| formula | symmetry | system | method | result | observed |
|---|---|---|---|---|---|
| RhNbO4 | I41md | - | r²SCAN | rigidity modulus 89 GPa; E-modulus 238 GPa | - |
| tetragonal Ca12HgO13 | I4/m | - | r²SCAN | formation energy from the elements -3.00 eV per atom | - |
| rhombohedral Fe26Pt3 | R-3m | - | r²SCAN | formation energy from the elements -0.10 eV per atom | - |
| triclinic GdBiTaV5O18 | P1 | - | r²SCAN | compression modulus 36 GPa | - |
| orthorhombic AgInGeS4 | Pna2_1 | - | r²SCAN | compression modulus 30 GPa | - |
| orthorhombic sodium metagallate (NaGaO2) | Pna2_1 | - | r²SCAN | net magnetization 0.00 μB/atom | - |
| trigonal Y4As2Se3 | P-3m1 | - | HSE | calculated direct band gap 2.00 eV; calculated band-gap energy (incl. SOC) 1.08 eV | - |
| BaSrBiTaO6 | Pc | - | r²SCAN | net magnetization 0.00 μB/atom | - |
| monoclinic Sr2SiS4 | P2_1/m | - | evGW0 from r2SCAN | smallest direct gap from eigenvalue self-consistent GW0 5.16 eV | optical gap = 4.35 eV (roughly, the onset of absorption, at an unstated temperature, by diffuse reflectance, on a powder) |
| trigonal TeS(10-10) surface | P3_221 | - | r2SCAN+rVV10 | ionisation energy 5.19 eV | - |
| pyrochlore Lu2Ti2O7 | Fd-3m | - | r²SCAN | net magnetization 0.00 μB/atom | - |
| tetragonal Sc10GeN9(001) surface | P4mm | - | r²SCAN | surface energy σ 0.74 J/m^2 | - |
| hexagonal Pd6In2B | P6_3mc | - | GGA-PBEsol | rigidity modulus 52 GPa; E-modulus 141 GPa | - |
| CdAl2S4 | I-42m | - | r2SCAN+rVV10 | net magnetization 0.00 μB/atom | - |
| cubic Ti17Ru31Ge16 | I-43m | - | r²SCAN | formation energy from the elements -0.74 eV per atom | - |
| rhombohedral Ti10Sn2C9 | R-3m | - | r²SCAN | average volume per atom 11.7 A^3/atom | - |
| CaLaGaHfO6 | Pc | (102) surface | r²SCAN | surface energy σ 1.48 J/m^2 | - |
| tetragonal NiRh3Al5O | I-4m2 | - | r²SCAN | rigidity modulus 103 GPa; E-modulus 262 GPa | - |
| monoclinic tungsten silicide (WSi2) | C2/m | - | r²SCAN | rigidity modulus 187 GPa; E-modulus 444 GPa | WSi2 (I4/mmm): shear modulus = 204 GPa, Young's modulus = 468 GPa |
| rhombohedral LiAlC | R-3m | - | r²SCAN | E_b (hydrogenic donor) 34.5 meV; effective donor Bohr radius a_D 17.7 Å; ε_static (point-charge screening) 11.7 | - |
| monoclinic Li2Sr2ScAlN4 | P2_1 | - | r²SCAN | rigidity modulus 58 GPa; E-modulus 144 GPa | - |
| hexagonal In2GaAlO6 | P-6m2 | - | HSE | calculated VBM–CBM gap 3.55 eV | - |
| cubic Y3AsSe3 | Pm-3m | - | r²SCAN | net magnetization 0.00 μB/atom | - |
| cubic Ca4Bi2Se(210) surface | Fd-3m | - | r²SCAN | surface energy σ 0.51 J/m^2 | - |